1. BaSrCa$_2$P$_2$O (space group I4mm), uniaxial [001] strain of +0.5%: r2SCAN+rVV10 computed minimum direct band gap 1.103 eV
2. Rb$_2$CsNbO$_4$ (space group I-42m): HSE06 computed minimum direct band gap 4.952 eV
3. ordered Sn$_{0.1}$Si$_{0.9}$ (space group I-4): WC computed minimum direct band gap 1.101 eV
4. chalcopyrite MgSiN2 (space group I-42d), +2% biaxial strain in the (001) plane: DD-RSH-CAM computed minimum direct band gap 5.882 eV [experiment: MgSiN2 (Pna21): smallest direct gap = 6.35 eV (film, optical transmittance)]
5. CsYIn$_2$I$_4$Br$_2$ (space group P1): HSE06 computed minimum direct band gap 3.110 eV
6. CsIrSe2 (space group #194), using the CsIrS2 cell parameters: WC computed minimum direct band gap 1.020 eV
7. BaAg2Se2 (space group I4/mmm): HSE06 computed minimum direct band gap 1.535 eV
8. AlSbF6 (space group C2/m): r2SCAN50 computed minimum direct band gap 9.098 eV